r²SCAN run on hexagonal titanium diboride finished: rise of pressure for each kelvin at fixed volume and 300 K by r2SCAN = 3.75 MPa/K
r²SCAN run on GaSn8Ge [I-4] finished: volume = 32.6 Å³ per atom
r²SCAN, with polar phonons by Feynman's polaron run on calcite-type InBO3 [R-3c] finished: mass of the electrons' large polaron = 0.654 mₑ
HSE06 run on orthorhombic Be1 Cu1 Ga1 Te3 [#20] finished: volume = 25.8 Å³ per atom
r²SCAN run on Ac2OsTe [R-3m] finished: calculated band gap = 0.00 eV
r²SCAN run on hexagonal Ag1 S2 Ta1 [#194] finished: net magnetic moment = 0.00 μB per atom
r²SCAN run on tetragonal Cu1 Ge1 In1 Se4 [#82] finished: formation energy = -0.46 eV per atom
r²SCAN run on monoclinic Fe1 Ni1 Sb4 [#10] finished: density = 7.99 g/cm³, energy above competing phases = 41 meV/atom, cohesive energy = 3.31 eV/atom, states at Fermi level = 0.25 per eV per atom [measured: Fe0.5Ni0.5Sb2 (alloy, loellingite, Pnnm): density = 8.12 g/cm³]
r²SCAN run on LiCuGeS3 [Cmc21] finished: net magnetic moment = 0.00 μB per atom
r²SCAN run on BaAg2As2 [I4/mmm] finished: formation energy = -0.58 eV per atom
r²SCAN run on Ni2In-type magnesium silicide finished: volume = 18.6 Å³ per atom [measured: Mg2Si (Fm-3m): volume = 21.34 Å³/atom (diffraction)]
r²SCAN run on rhombohedral B4 Cd1 Ti3 [#166] finished: energy above competing phases = 23 meV/atom, states at Fermi level = 0.33 per eV per atom
r²SCAN run on monoclinic Bi1 Cu2 La1 S4 [#6] finished: calculated band gap = 1.10 eV
GGA-PBEsol run on tetragonal Hf2 N8 Sc1 Ti5 [#139], wavelength: 633, thickness: 10 finished: redness a* = 8, yellowness b* = 58, chroma C* = 59, share of sunlight that a flat surface absorbs = 28 %, transmittance of daylight through a film 10 nm thick = 74 %, width of the hyperbolic range of photon energy = 0.00 eV
r²SCAN+rVV10 run on rhombohedral Te2 Tl1 Y1 [#166] finished: density = 6.68 g/cm³, energy above competing phases = -53 meV/atom, cohesive energy = 4.17 eV/atom [measured: density = 6.49 g/cm³ (α-NaFeO2 type, X-ray density)]
r²SCAN run on orthorhombic Ca1 Ge2 Ni1 [#63] finished: share of sunlight that a flat surface absorbs = 45 %, plasmonic quality −ε1/ε2 at 633 nm = 0.07, reflectance at 633 nm = 46 %, transmittance of daylight through a film 10 nm thick = 41 %, contrast of the reflectance between polarisations at 633 nm = 6 points, mean ε2 of the transitions between bands from 800 to 2500 nm = 23.5
r²SCAN run on CaSc2S4 [Pnma] finished: density = 2.95 g/cm³, energy above competing phases = -5 meV/atom, cohesive energy = 5.41 eV/atom
TASK run on LiYCl4 [I41/a] finished: calculated excess of the least direct gap over the band gap in TASK = 0.02 eV
r²SCAN run on rhombohedral H5 Ti2 [#166] finished: calculated band gap = 0.00 eV
HSE06 run on monoclinic lithium calcium silicate [#8] finished: calculated least direct gap = 7.04 eV
r²SCAN run on hexagonal Ca1 Cd1 I1 P1 [#186], gap: HSE06, wavelength: 589, thickness: 500 finished: calculated Kane energy of the transition across the least direct gap = 5.87 eV
r²SCAN+rVV10 run on cubic lead bromide [#225] finished: formation energy = -1.01 eV per atom [measured: PbBr2 (orthorhombic, Pnma): formation enthalpy = -278.7 kJ/mol (298 K)]
r²SCAN+rVV10 run on rhombohedral Cr1 S3 Sc1 [#161] finished: formation energy = -1.56 eV per atom
a learned potential, quasi-harmonic to first order, on a structure that the potential relaxed and DFT didn't run on cubic La1 Ni1 Si1 [#198] finished: mean linear thermal expansion at 300 K by a learned potential = 9.0 10⁻⁶/K, mean linear thermal expansion from 300 to 1000 K by a learned potential = 9.6 10⁻⁶/K, mean Grüneisen parameter at 300 K by a learned potential = 1.36, thermal pressure coefficient at 300 K by a learned potential = 2.60 MPa/K, thermal expansion along a at 300 K by a learned potential = 9.0 10⁻⁶/K, thermal expansion along b at 300 K by a learned potential = 9.0 10⁻⁶/K
r²SCAN+rVV10 run on orthorhombic calcium zinc arsenate hydroxide [#19] finished: density = 4.39 g/cm³, energy above competing phases = -23 meV/atom, cohesive energy = 4.63 eV/atom [measured: density = 4.13 g/cm³ (austinite, natural mineral, specific gravity)]
r²SCAN, for the best-conducting or the mean polarisation run on hexagonal Al1 C2 Sc2 W1 [#194] (remark: above a zero of ε1 at 2.82 eV that is too damped to count) finished: energy of the lowest plasmon for the best-conducting or the mean polarisation = 17.97 eV
r²SCAN run on Pb3BeO4 [P63] finished: net magnetic moment = 0.00 μB per atom
r²SCAN+rVV10 with independent particles and HSE06's gap, at long wavelengths run on Cd2CSe2Br4 [P2/m] finished: long-wave birefringence by independent particles = 0.542, long-wave refractive index by independent particles = 2.07
r²SCAN run on cubic Au3 Cd1 [#221] finished: share of sunlight that a flat surface absorbs = 19 %, plasmonic quality −ε1/ε2 at 633 nm = 2.18, reflectance at 633 nm = 79 %, transmittance of daylight through a film 10 nm thick = 46 %, contrast of the reflectance between polarisations at 633 nm = 0 points, ratio of the second-greatest to the greatest of the three principal plasma energies = 1
G0W0@r²SCAN (with r²SCAN's spin-orbit coupling added) run on orthorhombic I5 La1 [#18] finished: calculated least direct gap by G0W0 with spin-orbit coupling = 1.98 eV, calculated excess of the least direct gap over the band gap by G0W0 with spin-orbit coupling = 0.00 eV
r²SCAN run on hexagonal Al3 Th1 [#194] finished: volume = 21.2 Å³ per atom
r²SCAN run on rhombohedral thallium bismuth sulfide [#166] finished: greatest mass of either carrier in any direction = 0.41 mₑ